* intermetallic Zr₃TiAl₂ (space group P6̄m2): r2SCAN volume per atom 19.6 Å³ per atom
* Cs4PtO4 (space group C2/m): r2SCAN+rVV10 volume per atom 23.7 Å³ per atom
* delafossite AgLuO₂ (space group R3̄m): r2SCAN volume per atom 15.7 Å³ per atom
* LiMn2Cl4 (space group P-3m1): r2SCAN+U+rVV10 volume per atom 21.9 Å³ per atom
* teepleite (BClH₄Na₂O₄): r2SCAN+rVV10 volume per atom 10.2 Å³ per atom; vs experiment: volume = 10.64 Å³/atom (diffraction)
* C₂Nb₄Te₃ (space group P6̄m2): PBE volume per atom 20.0 Å³ per atom
* gallium molybdenum oxide (Ga₃MoO₆) (space group R3̄): r2SCAN volume per atom 10.1 Å³ per atom
* mercury tantalum sulfide (HgTaS₂) (space group P6₃/mmc): r2SCAN volume per atom 22.6 Å³ per atom
* sodium lithium selenide (Na₂LiSe₃) (space group P1): HSE06 volume per atom 24.5 Å³ per atom
* Li3Ti2B6 (space group P-6m2): r2SCAN volume per atom 10.8 Å³ per atom
* scandium tantalum beryllium carbide (Sc₂Ta₆Be₂C₉) (space group R3̄m): r2SCAN volume per atom 10.7 Å³ per atom
* B₂CsO₆Ta (space group Amm2): PBEsol volume per atom 14.6 Å³ per atom; vs experiment: B2CsO6Ta (Pmn21): volume = 14.41 Å³/atom (diffraction)
* thallium iron sulfide (TlFe₂S₃) (space group P2₁/m): r2SCAN volume per atom 23.1 Å³ per atom; vs experiment: TlFe2S3 (Cmcm): volume = 22.03 Å³/atom (diffraction)
* potassium lanthanum bismuth telluride (K₂LaBiTe₄) (space group P2/m): HSE06+D3 volume per atom 35.5 Å³ per atom
* GdCo2B2 (space group I4/mmm): r2SCAN volume per atom 12.0 Å³ per atom
* D022 NbPd₃ (space group I4/mmm): r2SCAN volume per atom 15.3 Å³ per atom; vs experiment: volume = 14.90 Å³/atom (diffraction)
* lithium zinc silicide (Li₆Zn₂Si) (space group P3̄m1): PBE volume per atom 14.9 Å³ per atom
* barium cadmium bismuth telluride (Ba₂Cd₂Bi₂Te) (space group R3̄m): PBE volume per atom 38.0 Å³ per atom
* 4H-MnO₃Sr: r2SCAN+U+rVV10 volume per atom 11.5 Å³ per atom; vs experiment: volume = 11.64 Å³/atom (diffraction)
* Cl₆Mo₂Te₆W₃ (space group Cm): r2SCAN+rVV10 volume per atom 25.0 Å³ per atom
* barium tungsten oxide (BaW₂O₇) (space group R3̄m): HSE06 volume per atom 30.6 Å³ per atom
* potassium iron sulfide (KFe₂S₃) (space group Cmcm): r2SCAN+rVV10 volume per atom 22.1 Å³ per atom; vs experiment: volume = 22.56 Å³/atom (diffraction)
* corundum-type O₃Tl₂: r2SCAN volume per atom 14.4 Å³ per atom; vs experiment: O3Tl2 (Ia-3): volume = 14.65 Å³/atom (diffraction)
* cesium gold scandium bromide (Cs₂AuScBr₆) (space group I4/mmm): r2SCAN+rVV10 volume per atom 33.4 Å³ per atom
* BrI₄Ta (space group P1̄): r2SCAN+rVV10 volume per atom 37.5 Å³ per atom
* ellisite (Tl3AsS3) (space group R3m): r2SCAN volume per atom 27.7 Å³ per atom; vs experiment: volume = 26.41 Å³/atom (diffraction)
* AgBaYTe3 (space group Cmcm): PBE volume per atom 32.9 Å³ per atom; vs experiment: volume = 31.42 Å³/atom (diffraction)
* Ce3Si4 (space group Immm): r2SCAN volume per atom 22.5 Å³ per atom
* lutetium hafnium tantalum oxide (LuHfTaO₆) (space group P6̄): r2SCAN volume per atom 9.8 Å³ per atom
* cesium rubidium chromium fluoride (Cs₂RbCrF₆) (space group Fm3̄m): r2SCAN volume per atom 19.3 Å³ per atom
* Rh2GeTe2 (space group P-3m1): r2SCAN+rVV10 volume per atom 21.2 Å³ per atom
* Be4(BO4)(PO4) (space group R3): r2SCAN0 volume per atom 8.0 Å³ per atom